Calculated properties

| Compound | Symmetry | System | Functional | Remark | Result | observed |
|---|---|---|---|---|---|---|
| ZnMoO4 | P2/c | - | PET-OMat-S (machine-learned potential) | - | atomic volume 11.3 Å^3/atom | ZnMoO4 (P-1): volume = 14.27 Å³/atom (diffraction) |
| Ir4P4Te3S | R3 | -3% biaxial strain in the (0001) plane | BLYP | - | atomic volume 18.5 Å^3/atom | - |
| Cs3H2I | P-3m1 | - | MACE-MPA-0 (machine-learned potential) | - | atomic volume 40.0 Å^3/atom | - |
| Hf4SiGe3 | Pm | - | DFT-r2SCAN | - | atomic volume 17.8 Å^3/atom | - |
| La3AlS | Pm-3m | - | SCAN | - | enthalpy of formation -0.91 eV per atom | - |
| Sc3InN4 | Cmmm | - | DFT-PBEsol | - | lowest q = 0 optical phonon frequency ν_opt (minus sign if imaginary) 136.1 cm-1; orientation-averaged phonon thermal conductivity at 300 K 14.65 W/mK; isotropic average of the lattice thermal conductivity tensor at 300 K in the absence of isotopic disorder 14.66 W/mK | - |
| Hf2RuRh | Fm-3m | - | DFT-r2SCAN | - | bulk modulus K 202 GPa | - |
| MgZn2Se3 | I-4m2 | -1% biaxial strain in the (001) plane | optPBE-vdW | - | elastic strain energy 0.981 meV per atom; direction-averaged in-plane stress σip (positive for tension) -0.622 GPa | - |
| In2Al3P2Sb3 | R3m | at 1 GPa | DFT-r2SCAN | - | atomic volume 27.4 Å^3/atom | - |
| Cs2MgI3Cl | Immm | - | PET-MAD-S 1.6 (machine-learned potential) | - | lowest q = 0 optical phonon frequency ν_opt (minus sign if imaginary) 32.58 cm-1 | - |
| Ca4SbCl5 | Immm | - | DFT-r2SCAN | - | enthalpy of formation -2.31 eV per atom | - |
| InAl2P3 | Immm | on the lattice of GaAl2P3 | rev-vdW-DF2 | - | mean density of states in a window of roughly ±0.2 eV centred on EF 0.409 states/eV per atom | - |
| PtAg2Cu | Cmmm | on the lattice of PtPd2Cu | DFT-r2SCAN | - | intrinsic resistivity at 300 K 2.8 μΩ-cm | - |
| Ag10InSn | C2/m | - | DFT-PBEsol | without LO-TO splitting | highest optical phonon frequency at Γ 169 cm-1 | - |
| Ni3PtAl4 | Pmmm | - | DFT-PBEsol | - | bulk modulus K 179 GPa | - |
| half-Heusler TiPdGe | - | - | DFT-PBEsol | - | atomic volume 17.0 Å^3/atom | TiPdGe (P-62m): volume = 15.52 Å³/atom (293 K, diffraction) |
| Zn6S2Te3Se | Cm | - | B3LYP | - | calculated electronic band gap 1.73 eV | - |
| iron digermanide | P4_2/mnm | - | DFT-PBEsol | - | atomic volume 16.2 Å^3/atom | - |
| PtRh3 | Cmmm | on the lattice of PtPd3 | DFT-PBEsol | - | mean density of states in a window of roughly ±0.2 eV centred on EF 1.649 states/eV per atom; mean carrier speed at the Fermi energy 3.787 10⁵ m/s | - |
| Rh2NiInB | P4/mmm | - | DFT-PBEsol | - | ρ × λ parallel to the c axis 85.77 10⁻¹⁶ Ω m²; polycrystalline Poisson's ratio ν (Hill average) 0.311; polycrystalline longitudinal elastic wave velocity vl 5.759 km s⁻¹; vt (polycrystal) 3.018 km s⁻¹; ΘD (elastic) 427.9 K | - |
| ErHBr2 | P6_3/mmc | - | r2SCAN+D3(BJ) | - | atomic volume 21.6 Å^3/atom | - |
| Cs2SrCdCl6 | Fm-3m | +1.6% biaxial strain in the (110) plane | PBEsol+D3 | - | elastic strain energy 2.603 meV per atom; direction-averaged in-plane stress σip (positive for tension) 0.821 GPa | - |
| Ag4SiGeS6 | Cm | - | DFT-r2SCAN | - | atomic volume 21.7 Å^3/atom | - |
| Nb2Ru3Co | R-3m | - | MACE-MPA-0 (machine-learned potential) | - | lowest q = 0 optical phonon frequency ν_opt (minus sign if imaginary) -68.91 cm-1 | - |